Task: estimate the optB86b-vdW result for Ba4CuGaN4 (Cmmm).
Answer: volume 22 Å³ per atom

Task: estimate the PBE0 result for HfSnO4 (Pmc21).
Answer: static permittivity 11

Q: What does r2SCAN+rVV10 give for Ag3Sn3Ge2P6 (I-43m)?
A: The net moment is 0.0 μB per atom.

Q: What does DFT (r2SCAN) give for orthorhombic ScSbO4 (No. 65)?
A: The mean linear thermal expansion at 300 K in the full quasi-harmonic approximation by r2SCAN is 4.2 10⁻⁶/K and the share of the positive part of the expansion at 300 K that modes with a negative Grüneisen parameter cancel, by r2SCAN is 11 %.

Task: estimate the r2SCAN+rVV10 result for the (1 1 4) surface plane of tetragonal Sn5PoTe4 (No. 107).
Answer: surface energy 0.4 J/m²

Q: What does DFT (r2SCAN) give for cubic Er-Pt compound ErPt2 (No. 227)?
A: The energy of formation is -1.2 eV per atom.
In experiments on it, the formation enthalpy is -323.3 kJ/mol (powder, direct synthesis calorimetry).

Q: What does Boltzmann equation in the hybrid HSE06 give for monoclinic Os2GeP2S (No. 6) (temperature: 300)?
A: The mean lattice thermal conductivity in HSE06 at 300 K is 36.6 W/(m K), the lattice thermal conductivity in its worst direction at 300 K by the Boltzmann equation in HSE06 is 32.19 W/(m K), the ratio of the best direction's lattice thermal conductivity to the worst's at 300 K by the Boltzmann equation in HSE06 is 1.21, the mean width of the phonons, as a share of their frequency, at 300 K by the Boltzmann equation in HSE06 is 0.45 % and the share of the lattice thermal conductivity that is tunnelling between modes at 300 K by the Boltzmann equation in HSE06 is 0.19 %.

Q: What does DFT (r2SCAN) give for the (1 1 0) surface plane of cubic Pt-Cu compound Pt7Cu (No. 225)?
A: The surface energy is 2.0 J/m².